Simulation summary

Calculations on TiSe (P63/mmc) (+1% uniaxial strain along [0001]) with PBEsol+D3(BJ) yield a volume of 15.8 Å³ per atom. Experiment gives unstrained TiSe (P63/mmc) a volume of 17.06 Å³/atom (diffraction).

Calculations on GaVO4 (P2/c) (on the lattice of GaTaO4) with HSE yield a mean distance to the nearest neighbour of 1.812 Å and a mean distance from the V site to its 6 nearest neighbours of 1.929 Å.

With GGA-PBEsol, we obtain for monoclinic strontium calcium cadmium selenide SrCa4CdSe6 (C2/m, no. 12) (ε_biax = -3.6% in the (010) plane) (remark: without LO-TO splitting) a highest zone-center phonon of 247 cm⁻¹.

Calculations on tetragonal Si4C3Ge (I-42m, no. 121) with mBJ yield a calculated band gap of 0.81 eV.

With r2SCAN+rVV10, we obtain for tetragonal intermetallic Ta2Ru3In (P4/mmm, no. 123) a density of states within about 0.2 eV of the Fermi level of 0.652 states/eV per atom.

Calculations on tetragonal intermetallic AlW3 (P4/mmm, no. 123) with LDA yield a density of states within about 0.2 eV of the Fermi level of 0.802 states/eV per atom and a mean Fermi velocity of 4.809 10⁵ m/s.

Calculations on monoclinic indium gallium aluminum phosphide InGa2AlP4 (Cm, no. 8) with r²SCAN yield a calculated smallest direct gap of 2.005 eV.

Calculations on orthorhombic intermetallic Sc2FeRuIn2 (Amm2, no. 38) (+3.6% [100] uniaxial strain, lateral dimensions fixed) with HSE yield a mean distance to the nearest neighbour of 2.735 Å, a shortest distance from Ru to its first shell of neighbours of 2.701 Å and a longest distance from Ru to its first shell of neighbours of 2.874 Å.

Calculations on tetragonal cesium potassium sodium telluride CsKNa2Te2 (P4mm, no. 99) (ε_biax = +1.2% in the (110) plane) with mBEEF yield a volume of 38.9 Å³ per atom.

Calculations on tetragonal intermetallic Ir5Pt3 (P4/mmm, no. 123) (same cell size and shape as Ir5Rh3) with HSE yield a calculated band gap of 0.00 eV.

With r²SCAN, we obtain for MgY2Au (P4/mmm) a phonon-limited resistivity at 300 K of 41.5 μΩ cm.

Calculations on monoclinic thallium strontium lead selenide Tl2SrPb2Se4 (C2/m, no. 12) with r²SCAN yield a lowest optical phonon at the zone centre (negative if imaginary) of 13.90 cm⁻¹.

With HISS, we obtain for orthorhombic cesium rubidium platinum hydride CsRb3Pt2H4 (Amm2, no. 38) an elastic Debye temperature of 139.5 K.

Calculations on tetragonal intermetallic CoAl4 (I4/mmm, no. 139) with r²SCAN yield a resistivity from phonons at 300 K (in the basal plane) of 7.237 μΩ cm, a resistivity from phonons at 300 K (along c) of 10.11 μΩ cm, an electron-phonon coupling constant λ of 0.310 and an electrons' mean free path at 300 K of 13.59 nm.

Calculations on tetragonal cadmium mercury magnesium telluride CdHg2MgTe4 (I-4, no. 82) with GGA-PBEsol yield a bulk modulus of 40 GPa.

With PET-MAD-S 1.6 (machine-learned potential), we obtain for TiWCu (P4/nmm) a bulk modulus of 169 GPa.